At the r2SCAN+D3(BJ) level, an ultrathin sheet of ordered Hf0.8Ti0.2Se2 (space group No. 12) (2-layer) shows a calculated Eg (direct) of 0.395 eV.

At the HSE06 level, the (010) surface of Na2LaLuS4 (space group C2/m) (10.1 Å film) shows a calculated Eg (direct) of 3.019 eV.

According to HSE06@PBE, ordered Ge0.8Si0.2 (space group No. 12) has a calculated Eg (direct) of 1.236 eV. Experimentally, Ge0.8Si0.2 (hexagonal (lonsdaleite, 2H) random alloy, P63/mmc) has a band gap of 0.57 eV (nanostructure, 4 K, photoluminescence).

According to LDA, a (11-20) slab of wurtzite beryllium selenide (14.6-Å-thick slab) has a calculated Eg (direct) of 2.967 eV. As measured, bulk BeSe (zincblende, F-43m) has a smallest direct gap of 5.5 eV (direct gap at zone centre).

At the PBE+D3(BJ) level, ordered MgCl1.5Br0.5 (space group No. 187) shows a calculated Eg (direct) of 2.944 eV.

According to HSE06, diamond-cubic Ge (space group Fd-3m) has a calculated Eg (direct) of 0.307 eV.

At the HSE06 level, a film with its surfaces parallel to the (110) planes of SrTe (strontium telluride) (thickness ~9 Å, Pb replacing the outermost Sr atoms) shows a calculated Eg (direct) of 1.428 eV.

According to LDA, a (001) slab of rock-salt silver(I) chloride (11.2-Å-thick slab) has a calculated Eg (direct) of 1.931 eV. As measured, bulk AgCl (Fm-3m) has a smallest direct gap of 5.15 eV.

At the PBE+D3(BJ) level, Hg2GeO4 (space group Fddd) shows a calculated Eg (direct) of 1.182 eV.

At the PBE level, a (100) slab of ZnSnN2 (zinc tin nitride) (space group No. 29) (11.8-Å-thick slab) (remark: doubtful: the gap is so narrow that the bands may be crossed or inverted) shows a calculated Eg (direct) of 0.222 eV.

According to HSE06@PBE, a film with its surfaces parallel to the (110) planes of InAs (indium(III) arsenide) (thickness ~9 Å, N replacing the outermost As atoms) (remark: doubtful: the gap is so narrow that the bands may be crossed or inverted) has a calculated Eg (direct) of 0.102 eV.

At the HSE06@PBE level, an ultrathin sheet of WMoS2Se2 (space group No. 8) (2-layer) shows a calculated Eg (direct) of 2.079 eV. In experiments on WMoS2Se2 (alloy, P63/mmc), the optical gap is 1.74 eV (nanostructure, UV-Vis absorbance).

At the HSE06@PBE level, a (100) slab of β-gallia (17.7-Å-thick slab) shows a calculated Eg (direct) of 4.207 eV. Experimentally, bulk Ga2O3 (β, C2/m) has a smallest direct gap of 4.9 eV (ARPES).

At the PBE level, a (001) slab of rock-salt tin(II) selenide (space group No. 225) (11.9-Å-thick slab) shows a calculated Eg (direct) of 0.530 eV. As measured, bulk SnSe (Pnma) has a smallest direct gap of 1.3 eV (bulk).

According to HSE06, the (110) surface of anatase TiO2 (space group I41/amd) (6.7 Å film) has a calculated Eg (direct) of 3.693 eV. When bulk TiO2 (anatase, I41/amd) is measured, the smallest direct gap is 3.98 eV (experiment quoted from earlier work).

At the HSE06@PBE level, an ultrathin sheet of Mg4H2O5 (space group No. 164) (2-layer) shows a calculated Eg (direct) of 4.167 eV.

At the HSE06@PBE level, Sn3S2Se4 (space group No. 8) shows a calculated Eg (direct) of 1.504 eV.

At the HSE06@PBE level, In3AlP4 (space group P3m1) shows a calculated Eg (direct) of 1.864 eV. In experiments on In3AlP4 (alloy, P63mc), the band gap is 2.05 eV (nanostructure, 300 K, cathodoluminescence).

At the PBEsol level, PbSnO3 (lead metastannate) (space group No. 63) shows a calculated Eg (direct) of 2.060 eV. When PbSnO3 (Fd-3m) is measured, the band gap is 2.8 eV (powder, UV-vis diffuse reflectance).

According to HSE06@PBE, a (110) slab of HfMoN2O2 (space group No. 12) (3.7-Å-thick slab) (remark: doubtful: the cells may differ in a second way, such as a distortion that only some of them made, so their differences needn't come from the stated change) has a calculated Eg (direct) of 2.967 eV.

At the HSE06@PBE level, the (110) surface of Li2ClF (space group P4/mmm) (7.2 Å film) (remark: doubtful: the cells may differ in a second way, such as a distortion that only some of them made, so their differences needn't come from the stated change) shows a calculated Eg (direct) of 7.763 eV.

At the HSE06@PBE level, a (10-10) slab of MgLiP (space group No. 189) (17.0-Å-thick slab) shows a calculated Eg (direct) of 1.480 eV.

At the HSEsol level, Zn2SSe (space group R3m) shows a calculated Eg (direct) of 2.571 eV.

According to LDA, MgZn3S2Se2 (space group P3m1) has a calculated Eg (direct) of 1.366 eV.